| Formula | Space group | Case | Functional | Remark | Result | experimental value |
|---|---|---|---|---|---|---|
| lead iron tantalum oxide (Pb2FeTaO6) | #123 | - | LAK | not the ground state | mean density of states in a window of roughly ±0.2 eV centred on E_F 0.044 states/eV per atom; spin polarisation in the vicinity of the Fermi level -35.02 %; largest on-site spin moment 4.192 Bohr magnetons | Pb2FeTaO6 (alloy, R3m): ordered moment 3.08 μB (for Fe, 10 K, neutron powder diffraction) |
| titanium gallium oxide (TiGa3O6) | #146 | - | vdW-DF-cx | - | mean density of states in a window of roughly ±0.2 eV centred on E_F 0.379 states/eV per atom; spin polarisation in the vicinity of the Fermi level 92.05 %; largest on-site spin moment 0.720 Bohr magnetons | - |
| Cu-Hf-Ti-Bi compound CuHfTiBi3 | #25 | +4.5% shear strain between [001] and [100] | DFT (PBE) | - | mean density of states in a window of roughly ±0.2 eV centred on E_F 0.688 states/eV per atom | - |
| fluorite-type CoSi2 | #225 | - | DFT (PBE) | - | mean density of states in a window of roughly ±0.2 eV centred on E_F 0.354 states/eV per atom; Fermi velocity averaged over the Fermi surface 7.316 10⁵ m/s | - |
| RuIr2Si6 | I4/mmm | on the lattice of RuCo2Si6 | RPBE | - | mean density of states in a window of roughly ±0.2 eV centred on E_F 0.381 states/eV per atom | - |
| Ti-Ni-Al compound TiNiAl2 | #225 | at 4.5 GPa | DFT (PBEsol) | - | mean density of states in a window of roughly ±0.2 eV centred on E_F 1.021 states/eV per atom; Fermi velocity averaged over the Fermi surface 2.086 10⁵ m/s; spin polarisation in the vicinity of the Fermi level 0.98 % | - |
| β-LiPb | Pm-3m | -3.6% uniaxial strain along [110], other dimensions held | revPBE | - | mean density of states in a window of roughly ±0.2 eV centred on E_F 0.361 states/eV per atom; Fermi velocity averaged over the Fermi surface 13.28 10⁵ m/s; E_strain 4.747 meV per atom; uniaxial stress (tension positive) -2.108 GPa | - |
| Pd-Au-Ag compound Pd2Au3Ag | #12 | +1% biaxial strain in the (001) plane | WC | - | mean density of states in a window of roughly ±0.2 eV centred on E_F 0.355 states/eV per atom | - |
| GaSb | - | sheet | DFT (PBE) | doubtful | mean density of states in a window of roughly ±0.2 eV centred on E_F 0.225 states/eV per atom | - |
| AgAuPdSn | Pm | - | r²SCAN+rVV10 | - | mean density of states in a window of roughly ±0.2 eV centred on E_F 0.359 states/eV per atom | - |
| lanthanum ruthenium silicide (LaRu3Si2) | #191 | +3% uniaxial strain along [0001] | DFT (PBE) | - | mean density of states in a window of roughly ±0.2 eV centred on E_F 0.946 states/eV per atom; E_strain 7.355 meV per atom; uniaxial stress (tension positive) 4.900 GPa | - |
| molybdenum rhenium telluride (MoReTe4) | #187 | - | rVV10 | - | mean density of states in a window of roughly ±0.2 eV centred on E_F 0.581 states/eV per atom; spin polarisation in the vicinity of the Fermi level 21.95 %; largest on-site spin moment 0.404 Bohr magnetons | - |
| SbTe4 | #124 | -0.75% biaxial strain in the (001) plane | DFT (PBE) | doubtful | mean density of states in a window of roughly ±0.2 eV centred on E_F 0.317 states/eV per atom; E_strain 0.890 meV per atom | - |
| tungsten rhenium telluride (WReTe4) | #187 | - | DFT (PBE) | - | mean density of states in a window of roughly ±0.2 eV centred on E_F 0.597 states/eV per atom | - |
| platinum palladium silicide (PtPdSi2) | #11 | +2.4% uniaxial strain along [001], other dimensions held | DFT (PBEsol) | - | mean density of states in a window of roughly ±0.2 eV centred on E_F 0.274 states/eV per atom; E_strain 6.947 meV per atom; uniaxial stress (tension positive) 6.109 GPa | - |
| ordered Ta0.25Nb0.75C | #65 | on the lattice of TaNb3N4 | DFT (PBE) | - | mean density of states in a window of roughly ±0.2 eV centred on E_F 0.333 states/eV per atom | - |
| PtNi3GeSi3 | Pm | - | DFT (PBE) | - | mean density of states in a window of roughly ±0.2 eV centred on E_F 0.315 states/eV per atom | - |
| titanium niobium aluminum carbide (TiNbAlC) | #186 | - | DFT (PBE) | - | mean density of states in a window of roughly ±0.2 eV centred on E_F 0.350 states/eV per atom | - |
| In2AuSb | F-43m | on the lattice of Li2AuSb | DFT-LDA | - | mean density of states in a window of roughly ±0.2 eV centred on E_F 0.415 states/eV per atom; Fermi velocity averaged over the Fermi surface 9.628 10⁵ m/s | - |
| ScNbGa2Sb2 | Amm2 | +0.8% biaxial strain in the (001) plane | DFT (PBEsol) | - | mean density of states in a window of roughly ±0.2 eV centred on E_F 0.366 states/eV per atom; E_strain 1.314 meV per atom; average in-plane stress (tensile positive) 1.518 GPa | - |
| lanthanum iron oxide (LaFeO3) | #221 | - | DFT (PBE) | - | mean density of states in a window of roughly ±0.2 eV centred on E_F 0.488 states/eV per atom; spin polarisation in the vicinity of the Fermi level -57.89 %; largest on-site spin moment 2.663 Bohr magnetons | LaFeO3 (Pnma): ordered moment 4.6 μB (for Fe) |
| Hf-Al compound HfAl | #123 | - | rSCAN | - | mean density of states in a window of roughly ±0.2 eV centred on E_F 0.674 states/eV per atom; Fermi velocity averaged over the Fermi surface 5.409 10⁵ m/s | - |
| cobalt niobium selenide (CoNbSe4) | #187 | - | DFT-LDA | - | mean density of states in a window of roughly ±0.2 eV centred on E_F 0.793 states/eV per atom | - |
| ordered Ba0.5Sr0.5Ga4 | #12 | +1% uniaxial strain along [100] | SCAN | - | mean density of states in a window of roughly ±0.2 eV centred on E_F 0.239 states/eV per atom | - |